Calculated properties

La (Fm-3m), at 8 GPa by WC -> volume 28.6 Å³/atom; vs observed: La (P63/mmc) at ambient pressure: volume = 37.42 Å³/atom (diffraction)
CuAgO4 (Imma, orthorhombic) by DFT-PBE -> volume 13.4 Å³/atom
Ni5Ir3Ge2Si6 (Pm, monoclinic), (001) plane strained biaxially by +1% by DFT-PBE -> volume 13.7 Å³/atom
Heusler Pd2LiGe (Fm-3m, cubic) by DFT-r2SCAN -> volume 13.7 Å³/atom
AlInO2 (R3m, rhombohedral), at a pressure of 4.5 GPa by PET-OMat-S (machine-learned potential) -> volume 11.8 Å³/atom
PbGe7 (Pmm2) by PET-MAD-S 1.6 (machine-learned potential) -> volume 25.3 Å³/atom
SnInAg6 (P4/mmm, tetragonal) by r2SCAN+D3(BJ) -> volume 18.2 Å³/atom
WO3 (Pm-3m), -1% biaxial strain in the (001) plane by PET-OMat-S (machine-learned potential) -> volume 14.1 Å³/atom; vs observed: unstrained WO3 (P21/c): volume = 13.22 Å³/atom (diffraction)
Bi2RuFeO6 (R3) by DFT-PBEsol -> volume 12.1 Å³/atom
VTa2C3 (Immm, orthorhombic), (001) plane strained biaxially by -2.4% by DFT-r2SCAN -> volume 10.2 Å³/atom
SnSi3Ge4 (I212121) by DFT-PBEsol -> volume 22.8 Å³/atom
In2ScYN4 (R-3m, rhombohedral), uniaxial [11-20] strain of -1.5% by DFT-r2SCAN -> volume 12.7 Å³/atom
Al2V3Ti3C4 (P3m1, trigonal) by DFT-r2SCAN -> volume 11.7 Å³/atom
ScZnAuC2 (P-4m2) by MACE-MPA-0 (machine-learned potential) -> volume 14.8 Å³/atom
Ti2HfCN2 (Immm) by DFT-PBE -> volume 10.6 Å³/atom
1T-SnSe2 (P-3m1, trigonal) by PET-MAD-S 1.6+D3(BJ) (machine-learned potential) -> volume 26.1 Å³/atom; vs observed: volume = 25.74 Å³/atom (diffraction)